DFT results

## monoclinic CrLiBr$_4$ (space group P2/m), 2D sheet, 2 layers
r²SCAN results
maximum spin magnetic moment on a single atom: 2.848 μ_B

## triclinic MnCrIn$_2$O$_6$ (space group P1)
r2SCAN+rVV10 results
maximum spin magnetic moment on a single atom: 3.490 μ_B

## SrMnTeO6 (space group P312), (11-20) surface, 7.6 Å film
GGA-PBEsol results
maximum spin magnetic moment on a single atom: 2.478 μ_B

## hexagonal CsVCl3 (space group P63/mmc)
mBEEF results
remark: not the ground state
maximum spin magnetic moment on a single atom: 2.685 μ_B
expt.: ordered moment 1.97 μB (for V, extrapolated to 0 K, by neutron scattering)

## rhombohedral Sr$_4$N$_2$BrI (space group R$\bar{3}$m), carbon on the nitrogen site ($\mathrm{C_{N}}$), 1 in 8
MS-PBEl results
remark: doubtful: differences from other cells or methods may come from unequal k-meshes, smearings or other settings
maximum spin magnetic moment on a single atom: 0.302 μ_B

## monoclinic Cu$_2$UBa$_2$S$_5$ (space group C2/m)
GGA-PBEsol results
maximum spin magnetic moment on a single atom: 1.748 μ_B

## MnInI$_3$, slab model of the (110) surface, about 8 Å thick (on the ordered crystal's own axes)
HSE12 results
remark: not the ground state
maximum spin magnetic moment on a single atom: 4.591 μ_B

## NaSrCuF6 (space group P312)
r2SCAN+rVV10 results
maximum spin magnetic moment on a single atom: 1.244 μ_B

## RbNiBr3 (space group P63/mmc)
r2SCAN+rVV10 results
remark: not the ground state
maximum spin magnetic moment on a single atom: 1.539 μ_B

## cubic NbSi$_{26}$C$_{27}$ (space group F$\bar{4}$3m)
DFT-LDA results
remark: doubtful
maximum spin magnetic moment on a single atom: 0.000 μ_B

## trigonal PtMnBaO$_6$ (space group P312)
r2SCAN+rVV10 results
maximum spin magnetic moment on a single atom: 2.377 μ_B

## VLuO$_3$ perovskite, (001) surface plane, 5.1 Å film
HSE results
maximum spin magnetic moment on a single atom: 1.540 μ_B

## monoclinic Ni$_3$Pd$_3$Fe$_5$Mn (space group Cm), neutral manganese-on-nickel antisite defect ($\mathrm{Mn_{Ni}}$) (site 2 of 3), 36-atom cell
GGA-PBEsol results
maximum spin magnetic moment on a single atom: 3.439 μ_B

## triclinic MoLi$_4$O$_5$ (space group P$\bar{1}$), hydrogen on the oxygen site ($\mathrm{H_{O}}$) (site 2 of 5), 1 in 20
r²SCAN results
remark: doubtful: differences from other cells or methods may come from unequal k-meshes, smearings or other settings
maximum spin magnetic moment on a single atom: 0.536 μ_B

## orthorhombic Bi$_{11}$SnSe$_9$O$_{12}$ (space group Amm2)
r²SCAN results
remark: doubtful
maximum spin magnetic moment on a single atom: 0.000 μ_B

## hexagonal Sn$_2$GaFe$_3$ (space group P6/mmm)
DFT-LDA results
maximum spin magnetic moment on a single atom: 1.870 μ_B

## monoclinic FeTeO$_3$F (space group P2$_1$/c)
AK13 results
remark: not the ground state
maximum spin magnetic moment on a single atom: 4.168 μ_B

## hematite (Fe$_2$O$_3$), (11$\bar{2}$0) surface plane, 7.0 Å film
r²SCAN results
maximum spin magnetic moment on a single atom: 3.981 μ_B

## BaB2VO6 (space group R-3), Si substituting for B, 1 in 8
r²SCAN results
remark: doubtful: the run may have ended in a false, metastable or unconverged electronic or spin state
maximum spin magnetic moment on a single atom: 1.365 μ_B

## CrPO5 (space group P4/n), sheet, 2 layers
HISS results
maximum spin magnetic moment on a single atom: 0.996 μ_B

## rhombohedral RuFrF$_6$ (space group R$\bar{3}$m)
HSE results
maximum spin magnetic moment on a single atom: 1.899 μ_B

## triclinic CaGe$_2$O$_5$, carbon on the oxygen site ($\mathrm{C_{O}}$) (site 4 of 5), 5% C
HSE results
remark: doubtful: two programs disagree under PBEsol
maximum spin magnetic moment on a single atom: 1.056 μ_B

## ScBi2AlO6 (space group P21/c, monoclinic), Si(Bi), 1 out of 8
HSE results
remark: doubtful: differences from other cells or methods may come from unequal k-meshes, smearings or other settings
maximum spin magnetic moment on a single atom: 0.179 μ_B

## rhombohedral NbSc$_2$LiO$_6$ (space group R3), titanium on the niobium site ($\mathrm{Ti_{Nb}}$), 1 in 4
GGA-PBEsol results
remark: doubtful: differences from other cells or methods may come from unequal k-meshes, smearings or other settings
maximum spin magnetic moment on a single atom: 0.169 μ_B